Calculations on trigonal Sr₇Mg₁₆CdP₁₆ (P3̄m1) with GGA-PBEsol yield a bulk elastic modulus of 58 GPa.

With r2SCAN+U, we obtain for the (100) surface of Sr5Mn5O13 (P4/m) (on: cation) an Ead of CO on a metal(loid) cation of -0.37 eV.

Calculations on orthorhombic Cs₂ZrO₃ (cesium zirconate) (Cmcm) with HSE yield a computed smallest direct gap of 5.42 eV and a computed band gap including spin-orbit coupling of 5.41 eV.

Calculations on monoclinic Ba₂Zr₃S₈ (C2/m) with r2SCAN+rVV10 yield a mean atomic volume of 27.4 Å^3/atom.

With r²SCAN, we obtain for triclinic Y₇Zr₈TiN₁₆ (P1̄) a calculated density of 6.53 g/cm^3, a decomposition energy ΔEd (compound minus competing phases) of 31 meV/atom, a cohesive energy of 6.80 eV/atom and a N(EF) of 0.24 per eV per atom.

Calculations on trigonal Zr₆C₂N (P3̄m1) with r²SCAN yield an E_surf for the lowest-energy termination of the most easily formed face of 1.92 J m⁻² and a work function of the most stable termination of the lowest-energy surface of 4.45 eV.

With r²SCAN, we obtain for orthorhombic HfNb₃C₄ (Cmmm) a calculated density of 9.10 g/cm^3, a decomposition energy ΔEd (compound minus competing phases) of 3 meV/atom, a cohesive energy of 7.77 eV/atom and a N(EF) of 0.36 per eV per atom.

Calculations on monoclinic Y₂GeO₅ (yttrium oxyorthogermanate) (C2/c) with HSE yield a mean atomic volume of 14.9 Å^3/atom.

With r2SCAN+rVV10, we obtain for tetragonal Hg₂GeSe₄ (I4̄) a total magnetic moment per atom of 0.00 Bohr magnetons per atom.

With HSE, we obtain for orthorhombic perovskite scandium aluminate a K_HSE06 of 229 GPa, a G_HSE06 of 131 GPa and a HSE06 Young's modulus of 330 GPa. Experimentally, it has a bulk modulus of 232 GPa (orthorhombic perovskite, 298 K) and a shear modulus of 140 GPa (perovskite, isotropic aggregate value).

With r2SCAN+rVV10, we obtain for zinc-blende beryllium telluride a bulk elastic modulus of 61 GPa. Experimentally, it has a bulk modulus of 66.8 GPa (zinc blende (B3), powder, 300 K).

Calculations on L12 TiCo₃ with GGA-PBEsol yield a bulk elastic modulus of 236 GPa.

With r²SCAN, we obtain for monoclinic Ba₂Ir₃O₁₀ (C2/m) a bulk elastic modulus of 131 GPa.

Calculations on triclinic CaBi₆O₄(PO₄)₄ (P1̄) with r2SCAN+rVV10 yield a modulus of elasticity in shear of 43 GPa and an E-modulus of 110 GPa.

Calculations on tetragonal scheelite bismuth vanadate with r²SCAN yield a mean atomic volume of 12.7 Å^3/atom. Experimentally, BiVO4 (Pbcn) has a volume of 13.46 Å³/atom (diffraction).

Calculations on the (111) AuCu3-type ScPd₃ surface with the study of adsorption in BEEF-vdW (on RPBE's structures) yield a BEEF-vdW ensemble spread of the O* binding energy of 0.23 eV, a BEEF-vdW ensemble standard deviation of the OOH adsorption energy of 0.25 eV and a standard deviation of E_ads(O) − E_ads(OOH) over the BEEF-vdW ensemble of 0.13 eV.

Calculations on tetragonal Sr₂ZnN₂ (I4/mmm) with r2SCAN+rVV10 yield a mean atomic volume of 18.8 Å^3/atom. In experiments on it, the volume is 19.24 Å³/atom (diffraction).

Calculations on monoclinic Er₂RhGa₃ (Cm) with r2SCAN+rVV10 yield a mean atomic volume of 18.8 Å^3/atom.

With r²SCAN, we obtain for orthorhombic Zr₃Mn₄Si₄ (Immm) a calculated density of 5.87 g/cm^3, a decomposition energy ΔEd (compound minus competing phases) of 33 meV/atom, a cohesive energy of 5.09 eV/atom and a N(EF) of 0.40 per eV per atom.

With r²SCAN, we obtain for ZrCo4Al (F-43m) a formation enthalpy of -0.26 eV/atom.

With r²SCAN, we obtain for Sr2Rh3Sn (R-3m) a total magnetic moment per atom of 0.00 Bohr magnetons per atom.

Calculations on tetragonal CaLa₈Hf₁₅Ir₁₆ (P4̄m2) with r²SCAN yield a mean atomic volume of 22.6 Å^3/atom.

With r²SCAN, we obtain for orthorhombic LiLa₃Ge₃ (Cmcm) (remark: the magnetic order is undecided) a largest local moment of 0.16 μB, a magnetization of 0.09 T, a magnitude of the spin polarisation of the Fermi-level density of states of 7 % and an energy of the lowest non-ferromagnetic order relative to the ferromagnetic state of 2 meV per magnetic atom.

Calculations on monoclinic YTa₃N₆ (P2₁/m) with r²SCAN yield a modulus of elasticity in shear of 121 GPa and an E-modulus of 310 GPa.

With r²SCAN, we obtain for the (001) tetragonal Sc₃Ge₂ surface (P4/mbm) a r2SCAN E_ads(NH₃, molecular) of -1.02 eV.

With r²SCAN, we obtain for the (102) surface of AgMg2AlSe4 (I-42m) a valence band maximum below the vacuum level of 5.86 eV.

With r²SCAN, we obtain for rhombohedral Ba₂PrSbO₆ (R3̄) a particle elongation (Gibbs–Wulff construction) of 1, a flatness of the equilibrium crystal shape of 1.005, a Wulff area ratio A_{hkl}/A_total for the dominant form of 37 %, a weighted surface energy of the Wulff shape of 1.07 J m⁻², a formation energy E_f of 5 nm NPs of -2.693 eV/atom and a sphericity of the equilibrium crystal shape of 0.93.

With LDA, we obtain for HfPtSi (Pnma) a calculated density of 14.39 g/cm^3, a decomposition energy ΔEd (compound minus competing phases) of -103 meV/atom and a N(EF) of 0.09 per eV per atom.

Calculations on orthorhombic Ca₂YO₃ (Immm) with r²SCAN yield a mean atomic volume of 13.7 Å^3/atom.

Calculations on monoclinic CaSeO₃ (calcium selenite) (P2₁/c) with r²SCAN yield a mean atomic volume of 14.2 Å^3/atom.

Calculations on the (112̄1) hexagonal Sr₂NiGe₃ surface (P6/mmm) (treated as non-magnetic) with r²SCAN yield an E_surf of 0.91 J m⁻².

With HSE, we obtain for orthorhombic Sc₂GaTe (Cmcm) a computed bandgap energy of 0.00 eV.